Calculated properties

Formula  Symmetry  Case  Functional  Result  experiment
tetragonal PtS  -  -0.5% axial strain in the [100] direction  GFN1-xTB (tight binding)  atomic volume 18.6 A^3/atom  unstrained PtS (P42/mmc): volume = 18.36 Å³/atom (diffraction)
alpha-O2Te  P41212  -1.2% axial strain in the [100] direction  GGA-PBEsol  static dielectric constant 26.2  unstrained O2Te (P41212): static permittivity = 23.4 (single crystal, 298 K)
CuFSrTe  P4/nmm  -2.4% axial strain in the [100] direction  DFT-LDA  E_strained − E_unstrained 3.450 meV per atom; σ_uniaxial (tensile > 0) -2.299 GPa  -
β-Co2As2O7  C2/m  at 10 GPa  HSE  calculated VBM–CBM gap 3.74 eV  -